Calculated properties

1. Mg6InAl in P4/mmm: optB88-vdW (remark: doubtful: the k-mesh, or the interpolation on it, may be too coarse) density of states within about 0.2 eV of the Fermi energy 0.398 states/eV per atom
2. L12 Co3Ti in #221, +1.5% equibiaxial strain in (001): MACE-MPA-0 (machine-learned potential) average volume per atom 12 Å³/atom [expt.: unstrained Co3Ti (Pm-3m): volume 11.80 Å³/atom (diffraction)]
3. rhombohedral Na2InBiCl6 (sodium indium bismuth chloride) in #146: HSE06 theoretical energy gap 3.8 eV
4. rhombohedral KYTe2 (potassium yttrium telluride) in #166: PET-OMAD-S (machine-learned potential) Debye temperature from elastic constants 199.4 K
5. In3Ga4P6As in R3m, +3% biaxial strain in the (0001) plane, other dimensions held: HSE06 (remark: without LO-TO splitting) highest-frequency Γ mode without LO–TO splitting 369 cm-1
6. rhombohedral TlPbBr3 (thallium lead bromide) in #161: PBEsol E_form -1.0 eV per atom
7. triclinic AuCdNaS2Se2Si in #1: HISS theoretical energy gap 2.8 eV
8. tetragonal magnesium boron nitride (Mg3BN3) in #123, shear strain of +1.2% between the [110] and [001] directions: rSCAN theoretical energy gap 0.7 eV
9. SnGeSi6 in Pm, +0.75% shear strain between [100] and [001]: PBEsol+SOC theoretical energy gap 0.0 eV
10. rhombohedral CdLaAg2 intermetallic in #166: r2SCAN lowest zone-center optical phonon frequency (negative if imaginary) 43.63 cm-1
11. triclinic Au2HPS4 in #1: PBEsol Debye temperature from elastic constants 131.6 K
12. rhombohedral La2ZnPtO6 (lanthanum zinc platinum oxide) in #148: GW (G₀W₀@HSE06) theoretical energy gap 4.1 eV
13. tetragonal lanthanum copper oxytelluride (LaCuOTe) in #129: PBEsol E_form -1.9 eV per atom
14. tetragonal Ir5Al4Ge (iridium aluminum germanide) in #123, +2% axial strain along [110] at fixed cross-section: PBEsol (remark: doubtful) density of states within about 0.2 eV of the Fermi energy 0.351 states/eV per atom
15. orthorhombic ordered In0.75Ga0.25P0.75As0.25 in #38: PBEsol lowest zone-center optical phonon frequency (negative if imaginary) 50.82 cm-1
16. orthorhombic ordered Hg0.5Zn0.5Se in #26: Stillinger-Weber (force field) (remark: without LO-TO splitting) highest-frequency Γ mode without LO–TO splitting 313 cm-1
17. rhombohedral CdIn2O6Si in #148: LDA E_form -2.0 eV per atom
18. tetragonal PtCuAg2 intermetallic in #99: PBEsol lowest zone-center optical phonon frequency (negative if imaginary) 88.22 cm-1, basal-plane resistivity due to electron-phonon scattering at 300 K 3.226 uOhm cm, phonon contribution to the c-axis resistivity at 300 K 3.772 uOhm cm, EPC constant λ 0.148, mean free path l_e of conduction electrons at 300 K 29.61 nm
19. orthorhombic GeO4Ti in #65, at a pressure of 15 GPa: rigid-ion Morse (force field) average volume per atom 9 Å³/atom
20. Cu2MnSbS4 in I-42m: PBEsol magnetic moment 0.5 μB/atom
21. tetragonal BaMg3La2 intermetallic in #123, under uniaxial strain of -3% in the [110] direction: LDA density of states within about 0.2 eV of the Fermi energy 0.893 states/eV per atom, strain energy E_s 4.303 meV per atom, uniaxial normal stress (compression negative) -1.385 GPa
22. monoclinic ordered Ga0.25Al0.75As0.5Sb0.5 in #8: LDA E_form -0.3 eV per atom
23. monoclinic Mg6S5Te in #8: rVV10 average bond length from Te to its 4 closest atoms 2.840 angstrom, average bond length from S to its 4 closest atoms 2.482 angstrom
24. VP in I41md: BEEF-vdW average volume per atom 13 Å³/atom [expt.: VP (P63/mmc): volume 13.62 Å³/atom (diffraction)]